Calculations on BeCu₂SiTeS₃ (Pc, #7) with HSE06 yield a magnetic moment of 0.00 μ_B/atom.
Calculations on Sr3LaSbTe3 (P4/mmm) with r²SCAN+rVV10 yield an E_f of -1.84 eV atom⁻¹.
With r²SCAN with spin-orbit coupling, we obtain for MgGeP₂ (I4̄2d, #122) a r2SCAN spin splitting at the valence band maximum of 0.000 meV, a r2SCAN k-linear spin-splitting coefficient at the VBM of 0.02 eV Å, a Rashba contribution to the spin texture at the valence band edge (r2SCAN) of 0.00 %, a r2SCAN spin splitting at the conduction band minimum of 0.000 meV and a r²SCAN linear spin-splitting constant α_CBM of 0.05 eV Å.
Calculations on the Mo-Sn-Bi compound Mo₁₅Sn₂Bi₃ (P4/mmm, #123) with r²SCAN+rVV10 yield a calculated VBM–CBM gap of 0.00 eV.
With HSE06, we obtain for K2ZnO2 (Ibam) an E_f of -1.32 eV atom⁻¹.
With LDA, we obtain for Ba₃PbSn₄O₁₂ (barium lead tin oxide) (P4mm, #99) a volume of 13.6 A^3/atom.
With r²SCAN+U+rVV10, we obtain for Ba₁₇Ti₁₄O₄₆ (Immm, #71) a volume of 13.8 A^3/atom.
With r²SCAN+rVV10, we obtain for Bi₄Sn₄AlTi₁₅Cs (P6̄m2, #187) (remark: the magnetic order is undecided) a magnetic moment of 0.07 μ_B/atom.
With r2SCAN, we obtain for orthorhombic SnZnN₂ (Pna2₁, #33) a volume of 13.5 A^3/atom.
With r2SCAN, we obtain for karrooite (Ti₂MgO₅) a high-frequency dielectric constant ε∞ (r2SCAN) of 4.70.
With r2SCAN, we obtain for the (001) surface plane of Ni₈Zn₆SnGe (nickel zinc tin germanide) (C2/m, #12) (slab: large) an Ead of H using r²SCAN of -0.31 eV, an Ead of O using r²SCAN of 0.88 eV and a r²SCAN adsorption energy difference ΔE_H* − ΔE_O* of -1.20 eV.
Calculations on In₂BeSiS₄ (P1̄, #2) with r2SCAN yield a magnetic moment of 0.00 μ_B/atom.
Calculations on Ta2W15In2Sb (Amm2) with r2SCAN yield a volume of 17.7 A^3/atom.
Calculations on Mg₂YCa₄LiS₈ (C2/m, #12) with r2SCAN yield a hydrogenic donor binding energy of 40.3 meV, a donor Bohr radius of 11.7 Å and an ε_static (point-charge screening) of 15.2.
With r2SCAN, we obtain for WV₁₂Ta₆TiS₃₈ (P1, #1) a volume of 19.4 A^3/atom.
When OsTe2 (Pa-3) is measured, the volume is 21.81 Å³/atom (diffraction). Calculations on OsTe2 (Pa-3) with r²SCANh yield a volume of 22.0 A^3/atom.
With r²SCAN+rVV10, we obtain for MgPdTe₂ (magnesium palladium telluride) (P4/mmm, #123) a magnetic moment of 0.00 μ_B/atom.
With r²SCAN+U+rVV10, we obtain for TiO₇N₂ (Imm2, #44) a magnetic moment of 0.00 μ_B/atom.
With HSE06, we obtain for Si₁₆O₃₁ (C2, #5) a calculated VBM–CBM gap of 6.63 eV.
With r2SCAN, we obtain for Hf₃TaOs₂N (hafnium tantalum osmium nitride) (Fd3̄m, #227) a volume of 16.2 A^3/atom.
Calculations on Ta2InC (P63/mmc) with r2SCAN yield a calculated VBM–CBM gap of 0.00 eV.
With r²SCAN+U+rVV10, we obtain for the (010) surface plane of CuReO₄ (copper rhenium oxide) (Cmcm, #63) an IP of 6.19 eV.
With r2SCAN, we obtain for Ti₁₅BaC₁₂O₆ (P3̄1m, #162) a surface energy γ of the lowest-energy face in its most stable termination of 0.79 J/m² and a WF of the most easily formed facet in its most stable termination of 1.27 eV.
Calculations on the Ni-Ir-Sn compound NiIr₂Sn₆ (Immm, #71) with r2SCAN yield a G-modulus of 42 GPa and an elastic modulus (E) of 112 GPa.